Calculated properties

According to optB86b-vdW, TaHSe2 [R3m] has a mean atomic volume of 16.9 Å³/atom.

At the r2SCAN level, Ba2SmTaO6 [Pn-3] shows a mean atomic volume of 15.7 Å³/atom.

At the r2SCAN level, Sm2SbN [No. 129] shows a mean atomic volume of 24.4 Å³/atom.

At the r2SCAN level, Y2Ni2Ga7Ge [No. 107] shows a mean atomic volume of 17.3 Å³/atom.

According to r²SCAN+D4, Ta2O4(TeO3) [No. 5] has a mean atomic volume of 13.2 Å³/atom.

At the r2SCAN level, LuBeF5 [No. 62] shows a mean atomic volume of 12.5 Å³/atom.

According to r2SCAN, Cs2Cd2W3O12 [No. 143] has a mean atomic volume of 20.9 Å³/atom.

According to r2SCAN, ThPdGa2 [Cmcm] has a mean atomic volume of 19.6 Å³/atom.

At the HSE06 level, Na2TlAlS4 [No. 82] shows a mean atomic volume of 25.3 Å³/atom.

According to r2SCAN, CsAu2F7 [No. 9] has a mean atomic volume of 19.0 Å³/atom.

At the r2SCAN level, MnCrO4 [No. 65] shows a mean atomic volume of 9.3 Å³/atom. In the lab, MnCrO4 (Cmcm) shows a volume of 12.84 Å³/atom (298 K, diffraction).

According to r2SCAN, ScPd2Ge [Fm-3m] has a mean atomic volume of 16.0 Å³/atom.

At the r²SCAN+rVV10 level, NaHfS2 [No. 166] shows a mean atomic volume of 19.1 Å³/atom.

At the r2SCAN level, Ti2CSe [P63/mmc] shows a mean atomic volume of 13.4 Å³/atom.

According to r²SCAN+rVV10, Li2Bi [No. 63] has a mean atomic volume of 21.3 Å³/atom.

At the HSE06+D3 level, ZrCl3 [No. 12] shows a mean atomic volume of 24.8 Å³/atom.